{"compound": "La2TiVO6", "space_group": "P4/mmm", "method": "CHGNet 0.3.0 (machine-learned potential)", "V/N [A^3/atom]": 12}
{"compound": "θ-CuGa2", "system": "under biaxial strain of +3% in the (001) plane", "method": "DFT (LDA)", "V/N [A^3/atom]": 15, "experiment": "unstrained CuGa2 (P4/mmm): volume 15.59 Å³/atom (diffraction)"}
{"compound": "VN (vanadium mononitride)", "space_group": "P63/mmc", "system": "under biaxial strain of -1% in the (0001) plane", "method": "PET-OMat-S (machine-learned potential)", "V/N [A^3/atom]": 9, "experiment": "unstrained VN (Fm-3m): volume 8.79 Å³/atom (diffraction)"}
{"compound": "RbLiTa2O6", "space_group": "Amm2", "system": "-2% biaxial strain in the (001) plane", "method": "revPBE", "V/N [A^3/atom]": 13}
{"compound": "SiGe", "space_group": "R-3m", "method": "GFN1-xTB (tight binding)", "V/N [A^3/atom]": 23}
{"compound": "Ti2NbCo9", "space_group": "Cmmm", "system": "ε_[100] = +1.2%, uniaxial", "method": "DFT-r2SCAN", "V/N [A^3/atom]": 11}
{"compound": "NaKHgTe2", "space_group": "P-4m2", "method": "DFT-PBEsol", "V/N [A^3/atom]": 36}
{"compound": "BaRhAgAs2", "space_group": "I-4m2", "system": "+3% biaxial strain in the (001) plane", "method": "DFT-PBE", "V/N [A^3/atom]": 23}
{"compound": "HfSi2O6", "space_group": "C222", "system": "under an applied pressure of 3 GPa", "method": "RPBE", "V/N [A^3/atom]": 17}
{"compound": "AgGaS2", "space_group": "Pmn21", "method": "DFT-PBEsol", "V/N [A^3/atom]": 21, "experiment": "AgGaS2 (I-42d): volume 21.30 Å³/atom (diffraction)"}
{"compound": "tetragonal calcium titanium oxide perovskite", "method": "PET-OMAD-S (machine-learned potential)", "V/N [A^3/atom]": 11, "experiment": "volume 11.76 Å³/atom (298 K, diffraction)"}
{"compound": "Ga4P3As", "space_group": "Amm2", "system": "at 3 GPa", "method": "DFT-PBE", "V/N [A^3/atom]": 21}
{"compound": "Zn2SnSiO6", "space_group": "R3", "method": "rigid-ion Morse (force field)", "V/N [A^3/atom]": 10}
{"compound": "KHgSb", "space_group": "P63/mmc", "system": "-1.5% uniaxial strain along [1-100]", "method": "PET-OMAD-S (machine-learned potential)", "V/N [A^3/atom]": 34}
{"compound": "Ta4NbN5", "space_group": "Amm2", "method": "CHGNet 0.3.0 (machine-learned potential)", "V/N [A^3/atom]": 11}
{"compound": "Pd4GeSi3", "space_group": "Pmc21", "method": "DFT-PBEsol", "V/N [A^3/atom]": 15}
{"compound": "ZrSiO4 (zirconium orthosilicate)", "space_group": "Cmmm", "method": "DFT-PBEsol", "V/N [A^3/atom]": 10, "experiment": "ZrSiO4 (I41/amd): volume 10.94 Å³/atom (diffraction)"}
{"compound": "LiAuSe", "space_group": "P63/mmc", "method": "PET-MAD-S 1.6 (machine-learned potential)", "V/N [A^3/atom]": 20}
{"compound": "NbW3S4Se4", "space_group": "P3m1", "method": "GFN1-xTB (tight binding)", "V/N [A^3/atom]": 18}
{"compound": "pyrochlore Y2Hf2O7", "space_group": "Fd-3m", "method": "DFT-r2SCAN", "V/N [A^3/atom]": 13}
{"compound": "GeBiSbTe4", "space_group": "R3m", "system": "ε_[1-100] = +1.6%, uniaxial", "method": "DFT (LDA)", "V/N [A^3/atom]": 30}
{"compound": "Zr2MoN3", "space_group": "P-3m1", "system": "-1.6% uniaxial strain along [0001]", "method": "PET-OMat-S (machine-learned potential)", "V/N [A^3/atom]": 11}
{"compound": "FeCoB2", "space_group": "Pmn21", "method": "DFT-PBE", "V/N [A^3/atom]": 8}
{"compound": "TiCoSi", "space_group": "P-62m", "system": "under biaxial strain of -4.5% in the (0001) plane", "method": "DFT-PBEsol", "V/N [A^3/atom]": 12}
{"compound": "ScLuF6", "space_group": "P2/m", "method": "SevenNet-l3i5 (machine-learned potential)", "V/N [A^3/atom]": 13}
{"compound": "Ba2La2MnO6", "space_group": "I4/mmm", "method": "DFT-PBEsol", "V/N [A^3/atom]": 16}
{"compound": "Y3AlO6", "space_group": "Cm", "system": "under biaxial strain of -1.2% in the (001) plane", "method": "DFT-PBEsol", "V/N [A^3/atom]": 14}
{"compound": "Ba2NbPbO6", "space_group": "Amm2", "method": "MACE-MPA-0 (machine-learned potential)", "V/N [A^3/atom]": 17}
{"compound": "NaLiCu2S2", "space_group": "Immm", "method": "MACE-MPA-0 (machine-learned potential)", "V/N [A^3/atom]": 23}
{"compound": "Mg3ZnS2Se2", "space_group": "I4/mmm", "system": "ε_[100] = +2.25%, uniaxial", "method": "MACE-MPA-0 (machine-learned potential)", "V/N [A^3/atom]": 19}
{"compound": "WAg", "space_group": "Pm-3m", "method": "DFT-r2SCAN", "V/N [A^3/atom]": 16}
{"compound": "Ga3AlAs4", "space_group": "Pmm2", "system": "under biaxial strain of +1% in the (100) plane", "method": "DFT-PBEsol", "V/N [A^3/atom]": 23}